- Cr1 O8 V3 in P-1: r2SCAN+U fit to orders magnon bandwidth by the fit to orders 165 meV, Curie-Weiss temperature by the fit to orders 144 K, mean-field Curie temperature by the fit to orders 215 K, spin-wave stiffness by the fit to orders 123 meV Å²
- chromium sulfide bromide (CrSBr) in P-3m1: r2SCAN+rVV10 fit to orders magnon bandwidth by the fit to orders 139 meV, Curie-Weiss temperature by the fit to orders 553 K, mean-field ordering temperature by the fit to orders 553 K [experimental value: CrSBr (Pmmn): highest magnon energy 45 meV (roughly, by inelastic neutron scattering, on single crystals)]
- chromium antimony triselenide (CrSbSe3) in Pnma: r2SCAN+rVV10 fit to orders magnon bandwidth by the fit to orders 75 meV, Curie-Weiss temperature by the fit to orders 283 K, mean-field Curie temperature by the fit to orders 283 K
- CrSI in Pmmn: r2SCAN+rVV10 fit to orders magnon bandwidth by the fit to orders 88 meV, Curie-Weiss temperature by the fit to orders 346 K, mean-field Curie temperature by the fit to orders 346 K, spin-wave stiffness by the fit to orders 60 meV Å²
- La1 Mn3 O12 V4 in Im-3: r2SCAN+U fit to orders magnon bandwidth by the fit to orders 213 meV, Curie-Weiss temperature by the fit to orders 373 K, mean-field Curie temperature by the fit to orders 472 K, spin-wave stiffness by the fit to orders 116 meV Å²
- Br1 Cr2 I1 Se2 in P3m1: r2SCAN+rVV10 fit to orders magnon bandwidth by the fit to orders 165 meV, Curie-Weiss temperature by the fit to orders 596 K, mean-field ordering temperature by the fit to orders 645 K
- CrO2 in Pmmn: r2SCAN+rVV10 fit to orders magnon bandwidth by the fit to orders 794 meV, Curie-Weiss temperature by the fit to orders 1590 K, mean-field ordering temperature by the fit to orders 1590 K
- O16 V7 W1 in Cm: r2SCAN+U fit to orders magnon bandwidth by the fit to orders 176 meV, Curie-Weiss temperature by the fit to orders 210 K, mean-field Curie temperature by the fit to orders 234 K, spin-wave stiffness by the fit to orders 123 meV Å²
- Cr2Se2S in Pna21: r2SCAN+rVV10 fit to orders magnon bandwidth by the fit to orders 116 meV, Curie-Weiss temperature by the fit to orders 477 K, mean-field Curie temperature by the fit to orders 477 K, spin-wave stiffness by the fit to orders 230 meV Å²
- Cr4 K4 Se1 Te7 in R3m: r2SCAN+rVV10 fit to orders magnon bandwidth by the fit to orders 137 meV, Curie-Weiss temperature by the fit to orders 580 K, mean-field Curie temperature by the fit to orders 580 K, spin-wave stiffness by the fit to orders 305 meV Å²
- bismuth manganite (BiMnO3) in P2_1/c: r2SCAN+U fit to orders magnon bandwidth by the fit to orders 186 meV, Curie-Weiss temperature by the fit to orders 578 K, mean-field Curie temperature by the fit to orders 642 K, spin-wave stiffness by the fit to orders 201 meV Å² [experimental value: BiMnO3 (phase not stated): Curie-Weiss temperature 126 K]